Calculated properties

With SOGGA11, we obtain for W4Nb3 [R3m] a density of electronic states g(E) within roughly 0.2 eV on either side of the Fermi level of 0.504 states/eV per atom.
Calculations on RuNi [R-3m] with optB86b-vdW yield a density of electronic states g(E) within roughly 0.2 eV on either side of the Fermi level of 1.355 states/eV per atom and an average electron speed at the Fermi level of 3.635 10⁵ m/s.
Calculations on CuSnPTe [R3m] with HSE06 hybrid DFT yield a volume of 25.7 Å³/atom.
With PET-OMAD-S (machine-learned potential), we obtain for quartz (silica) [P3221] (+1% isotropic strain within the (0001) plane) a volume of 13.1 Å³/atom. Experiment gives unstrained SiO2 (P3221) a volume of 12.58 Å³/atom (298 K, diffraction).
With DFT-LDA, we obtain for TiRuNiAl [F-43m] (on the lattice of HfRuNiAl) a magnetization M of 0.00 μB per atom.
With DFT-LDA, we obtain for Rh3NiGa2 [Cmmm] a density of electronic states g(E) within roughly 0.2 eV on either side of the Fermi level of 1.001 states/eV per atom, an electron spin polarization in an energy window around E_F of -19.33 % and a largest atomic spin magnetic moment of 0.358 Bohr magnetons.
Calculations on HfO2 [P42/nmc] (at 5 GPa) with DFT (PBEsol) yield a G_Hill of 94.43 GPa, an aggregate Young's modulus Y (VRH) of 249.6 GPa, a single-crystal elastic constant C11 of 434.1 GPa, a single-crystal elastic constant C12 of 265.2 GPa and a single-crystal elastic constant C13 of 88.58 GPa. Experimentally, HfO2 (P21/c) at ambient pressure has a shear modulus of 109.2 GPa (powder, sonic resonance at room temperature). Experimentally, HfO2 (monoclinic, P21/c) at ambient pressure has a Young's modulus of 240 GPa (298 K).
Calculations on Pd2CuZn5 [I4/mmm] with DFT (PBEsol) yield a minimum optical phonon frequency ω_min at the Γ point (imaginary modes negative) of 36.90 cm^-1, a phonon-limited basal-plane resistivity at 300 K of 8.136 μΩ·cm, a c-axis resistivity due to electron-phonon scattering at 300 K of 7.396 μΩ·cm, an EPC constant λ of 0.378 and an electron mean free path (EMFP) at 300 K of 11.22 nm.
With PET-OMat-S (machine-learned potential), we obtain for Ga2Al4AsSb5 [P3m1] a B_0 of 50 GPa.
Calculations on Pt3Pd3Ag3InGa2 [Cmm2] with PET-MAD-S 1.6 (machine-learned potential) yield a polycrystalline transverse sound velocity of 1.871 km/s and a Debye temperature from elastic wave velocities of 249.1 K.
With DFT (PBEsol), we obtain for Ca2ZnF6 [P-3m1] a single-crystal elastic constant C33 of 160.4 GPa, a single-crystal elastic constant C44 of 44.13 GPa, a polycrystalline Poisson's ratio ν (Hill average) of 0.339, a v_L (polycrystal) of 5.868 km/s, a polycrystalline transverse sound velocity of 2.894 km/s and a Debye temperature from elastic wave velocities of 427.1 K.
Calculations on MgCdHg3S5 [R3m] with rSCAN (remark: doubtful: it includes the strain energy of another functional's geometry) yield an E_f of -0.61 eV atom⁻¹.
With HSE06 hybrid DFT, we obtain for Z-phase NbCrN (shear strain of +4.5% between the [100] and [001] directions) (remark: without LO-TO splitting) a maximum zone-center phonon frequency (no LO-TO splitting) of 599 cm^-1.
Calculations on MgScCuTe3 [P21/m] with DFT (PBEsol) yield a volume of 24.5 Å³/atom.
With HISS, we obtain for Ga4AlAs3N2 [C2] (at 8 GPa) (remark: without LO-TO splitting) a maximum zone-center phonon frequency (no LO-TO splitting) of 665 cm^-1.
With PET-OMAD-S (machine-learned potential), we obtain for Ti3Ta2NbMo3Al3 [Cmm2] an E_f of -0.28 eV atom⁻¹.
With SevenNet-l3i5 (machine-learned potential), we obtain for ScTi [P-3m1] (2 + 2 superlattice) a volume of 20.2 Å³/atom.
Calculations on SbTaO4 [Pnc2] with MACE-MPA-0 (machine-learned potential) yield an E_f of -2.32 eV atom⁻¹.
Calculations on MgHg2BeZn2S6 [Cm] with DFT (PBEsol) yield a m_e* of 0.17 m_e.
Calculations on Mo2Pb3Sb [Fmm2] (using the Mo2Sn3Sb cell parameters) with AM05 yield a density of electronic states g(E) within roughly 0.2 eV on either side of the Fermi level of 0.569 states/eV per atom.
With r2SCAN meta-GGA, we obtain for Cd3PBr2Cl [Pm] a hole conductivity effective mass (directional harmonic mean) of 0.372 m_e, a G_Hill of 6.25 GPa, an aggregate Young's modulus Y (VRH) of 16.65 GPa, a polycrystalline Poisson's ratio ν (Hill average) of 0.333 and a v_L (polycrystal) of 2.478 km/s.
With DFT (PBEsol), we obtain for Ti6InGa [P-6m2] (using the Ti6InBi cell parameters) a density of electronic states g(E) within roughly 0.2 eV on either side of the Fermi level of 0.995 states/eV per atom.
With r2SCAN meta-GGA, we obtain for Pb3MgSe2Te2 [R3m] (+2% isotropic strain within the (10-10) plane) (remark: without LO-TO splitting) a maximum zone-center phonon frequency (no LO-TO splitting) of 212 cm^-1.
With PET-MAD-S 1.6 (machine-learned potential), we obtain for Ga3BP4 [Pmm2] a B_0 of 93 GPa.
Calculations on SrPd2GeP [I4mm] with MACE-MPA-0 (machine-learned potential) yield an E_f of -0.77 eV atom⁻¹.
With HSE06 hybrid DFT, we obtain for SrIr2As2 [I4/mmm] (remark: without LO-TO splitting) a maximum zone-center phonon frequency (no LO-TO splitting) of 273 cm^-1.
With DD-RSH-CAM, we obtain for K6OTe2 [Fm-3m] a computed energy band gap of 2.73 eV.
With r2SCAN meta-GGA, we obtain for CrMoSi4C6 [P3m1] a density of electronic states g(E) within roughly 0.4 eV on either side of the Fermi level of 0.199 states/eV per atom, an electron spin polarization in an energy window around E_F of 13.86 % and a largest atomic spin magnetic moment of 1.953 Bohr magnetons.
Calculations on Ta2Mn3Be [R-3m] with r2SCAN+rVV10 (remark: doubtful: it includes the strain energy of another functional's geometry) yield an E_f of -0.06 eV atom⁻¹.
Calculations on FeSnSi [I4/mmm] with HSE06 hybrid DFT (remark: doubtful) yield an E_f of 0.13 eV atom⁻¹.
With DFT (PBEsol), we obtain for CdAs2 [I4122] (-2.25% uniaxial strain along [110]) a volume of 24.2 Å³/atom.
Calculations on L12 PtPd3 [Pm-3m] (-2% biaxial strain in the (001) plane) with PET-OMat-S (machine-learned potential) (remark: without LO-TO splitting) yield a maximum zone-center phonon frequency (no LO-TO splitting) of 216 cm^-1.